Computed values

LaFeAl2O6 in R3, neutral Fe-on-Al antisite (site 2 of 2), 40-atom cell by DD-r2SCANH (remark: not the ground state) -> computed widest gap in the density of states around EF 3.942 eV, computed highest occupied to lowest unoccupied eigenvalue gap 3.942 eV, total spin moment ms of the cell 25 μB, largest local magnetic moment (spin contribution) 4.173 μB
tetragonal AuPdZr2 in P4/mmm, No. 123, Cd_Au center, 1 out of 8 by DFT-PBEsol -> energy of substitution 0.94 eV
monoclinic MgNa4Se6Si2 in C2, No. 5, Cu_i⁰ center, simulation box of 26 atoms by DFT (r2SCAN) -> greatest distance moved by any host atom 0.384 Å
YScAg4 in Cmmm, (100) surface, 7.6 Å film by hybrid DFT (HSE06) (remark: doubtful: it includes the strain energy of another functional's geometry) -> surface formation energy 1.08 J/m²
rhombohedral H2HfTe in R3m, No. 160, (11-20) face, 5.3 Å thick film by DFT-PBEsol -> ionisation energy 4.80 eV
trigonal BrCuINa in P3m1, No. 156, (11-20) face, 8.7 Å thick film by AM05 -> ionisation energy 4.43 eV
tetragonal CuTa2W in P4/mmm, No. 123 by DFT (r2SCAN) -> cell volume per atom 15.9 Å^3/atom
hexagonal GaRuY in P-6m2, No. 187 by HISS -> electronic density of states near the Fermi level (within about 0.4 eV) 0.466 states/eV per atom
monoclinic SSe7TaW3 in Cm, No. 8, V_Se⁰ center (site 3 of 7), simulation box of 24 atoms by r2SCAN+D3(BJ) -> electronic density of states near the Fermi level (within about 0.4 eV) 0.125 states/eV per atom
rock-salt CeO, (001) face, 7.4 Å thick film by MACE-MPA-0 (machine-learned potential) -> surface formation energy 0.93 J/m²
BaPtSiSr, (11-20) slab, thickness ≈ 11 Å, indices referred to the ordered cell by HISS+SOC -> electronic density of states near the Fermi level (within about 0.2 eV) 0.568 states/eV per atom
tetragonal Ge2NbTa2 in P4/mbm, No. 127, (100) face, 3.4 Å thick film by DFT (r2SCAN) -> mean nearest-neighbor separation 2.697 Å, film thickness (nucleus to nucleus) 2.344 Å, shortest nearest-neighbor distance 2.663 Å
Sc5Se4S in I4/m by r2SCAN+SOC -> electronic density of states near the Fermi level (within about 0.2 eV) 0.412 states/eV per atom
AgH4WNS4 in I-4, Si substituting for N, 1 in 4 by r2SCAN+D3(BJ) -> average distance from the dopant site to its 4 nearest neighbors 1.473 Å, change in average atomic volume 3.148 %
Rh2Sn in Pnma by DFT-PBEsol -> cell volume per atom 15.5 Å^3/atom [lab value: volume 15.94 Å³/atom (diffraction)]
tetragonal GaRuScZr in P4mm, No. 99, (110) face, 6.9 Å thick film by rev-vdW-DF2 -> work function φ 4.30 eV